DFT results

compound & symmetry & system & experiment & functional & remark & result \\
\hline
InGaAl₂O₆ & No. 8 & uniaxially strained by -1% along [100] & - & DFT (PBE) & doubtful & harmonic mean of the directional hole effective masses 0.899 m₀ \\
Ba₃Pb₂O₇ & No. 139 & - & - & DFT-LDA & doubtful & harmonic mean of the directional hole effective masses 1.068 m₀ \\
SrPbZr₂O₆ & No. 25 & +0.8% (010) biaxial strain & - & DFT-LDA & doubtful & harmonic mean of the directional hole effective masses 1.843 m₀ \\
NaMgHBr2 & Pmmm & - & - & PBEsol+D3(BJ) & - & harmonic mean of the directional hole effective masses 1.064 m₀ \\
SrCa₂F₆ & No. 139 & -1% (001) biaxial strain & - & DFT-LDA & - & harmonic mean of the directional hole effective masses 1.880 m₀; strain energy 1.566 meV per atom; average in-plane stress (tensile positive) -1.908 GPa \\
LuTaO₄ (lutetium tantalate) & No. 109 & - & - & DFT (PBE) & - & harmonic mean of the directional hole effective masses 2.831 m₀ \\
PbSnO₃ (lead metastannate) & No. 99 & - & - & r2SCAN meta-GGA & doubtful & harmonic mean of the directional hole effective masses 1.691 m₀ \\
Ca2LaTaO6 & I4/m & - & - & DFT (PBE) & doubtful & harmonic mean of the directional hole effective masses 1.583 m₀ \\
BaSrZr₂O₆ & No. 63 & -1.6% (001) biaxial strain & - & mBJ & doubtful & harmonic mean of the directional hole effective masses 2.342 m₀ \\
Bi2RuTiO6 & R-3 & - & - & DFT (PBE) & - & harmonic mean of the directional hole effective masses 1.610 m₀ \\
3R-WS2 & R3m & +1% uniaxial strain along [0001] & WS2 (single layer, P63/mmc): hole mass = 0.4 m_e (monolayer, film, 110 K, ARPES) & GFN1-xTB (tight binding) & - & harmonic mean of the directional hole effective masses 0.642 m₀; strain energy 0.376 meV per atom; σ_uniaxial (tensile > 0) 0.676 GPa \\
ZnSO4 & F-43m & at 1.5 GPa & - & DFT (PBE) & doubtful & harmonic mean of the directional hole effective masses 6.037 m₀ \\
PbSnO₂ & No. 36 & at 1.5 GPa & - & PBE+rVV10L & doubtful & harmonic mean of the directional hole effective masses 1.732 m₀ \\
Ba₂HfZrO₆ & No. 225 & at 6 GPa & - & DFT (PBE) & doubtful & harmonic mean of the directional hole effective masses 1.186 m₀ \\
YAlO₃ (yttrium orthoaluminate) & No. 167 & - & - & DFT (PBEsol) & - & harmonic mean of the directional hole effective masses 0.935 m₀ \\
BaZrO3 & I4/m & - & - & DFT (PBE) & - & harmonic mean of the directional hole effective masses 2.385 m₀ \\
AsCl₅ (arsenic pentachloride) & No. 14 & - & - & optB88-vdW & doubtful & harmonic mean of the directional hole effective masses 3.669 m₀ \\
Ag₃ClBr₂ & No. 187 & - & - & DFT (PBEsol) & doubtful & harmonic mean of the directional hole effective masses 0.920 m₀ \\
Pb2SnTiO6 & P21/c & - & - & DFT (PBEsol) & - & harmonic mean of the directional hole effective masses 0.725 m₀ \\
defect chalcopyrite mercury gallium selenide & - & - & - & PBE+D3(BJ) & - & harmonic mean of the directional hole effective masses 0.234 m₀ \\
In₄GaAlP₆ & No. 8 & - & - & DFT (PBE) & - & harmonic mean of the directional hole effective masses 0.187 m₀ \\
La₂ScAlO₆ & No. 123 & - & - & DFT (PBE) & - & harmonic mean of the directional hole effective masses 0.777 m₀ \\
In2Ga3P5 & R3m & -0.75% biaxial strain in the (0001) plane & - & DFT (PBEsol) & - & harmonic mean of the directional hole effective masses 0.189 m₀; strain energy 1.301 meV per atom; average in-plane stress (tensile positive) -1.237 GPa \\
beta-MgCl2 & P-3m1 & - & - & r²SCAN+D3(BJ) & - & harmonic mean of the directional hole effective masses 1.319 m₀ \\
Pb₂ZnO₃ & No. 71 & - & - & DFT (PBEsol) & - & harmonic mean of the directional hole effective masses 0.260 m₀ \\
HfZr₂TiO₈ & No. 35 & -1.5% (001) biaxial strain & - & DFT (PBEsol) & - & harmonic mean of the directional hole effective masses 1.944 m₀; strain energy 6.546 meV per atom; average in-plane stress (tensile positive) -5.593 GPa \\
cubic potassium hexafluorosilicate & No. 225 & uniaxially strained by -0.8% along [001] & - & BLYP & doubtful & harmonic mean of the directional hole effective masses 5.138 m₀ \\
Ba2ZrSnO6 & P4/mmm & - & - & AM05 & doubtful & harmonic mean of the directional hole effective masses 1.116 m₀ \\
Ta2O5 & Cm & +1.5% uniaxial strain along [001] & - & DFT (PBEsol) & - & harmonic mean of the directional hole effective masses 2.181 m₀ \\
Li₂ZrMoO₆ & No. 146 & at 5 GPa & - & DFT (PBEsol) & - & harmonic mean of the directional hole effective masses 1.971 m₀ \\
In5Cl9 & R-3c & +2.4% biaxial strain in the (0001) plane, other dimensions held & - & LAK & doubtful & harmonic mean of the directional hole effective masses 3.171 m₀ \\
ordered Si₀.₇₅Ge₀.₂₅O₂ & No. 47 & uniaxially strained by +1% along [100] & - & GLLB-SC & - & harmonic mean of the directional hole effective masses 1.609 m₀ \\